Calculated properties

AsGa by PBE+D3(BJ) (remark: without LO-TO splitting) => maximum zone-center phonon frequency (no LO-TO splitting) 269 cm⁻¹ [lab value: highest zone-centre phonon = 269.1 cm⁻¹ (polycrystal, 295 K, micro-Raman)]
alpha-Zr (P6_3/mmc), +3% biaxial strain parallel to (10-10) by GGA-PBE => DOS within ~0.2 eV of EF 1.154 states/eV per atom, average in-plane stress (σxx + σyy)/2 (tensile > 0) 4.623 GPa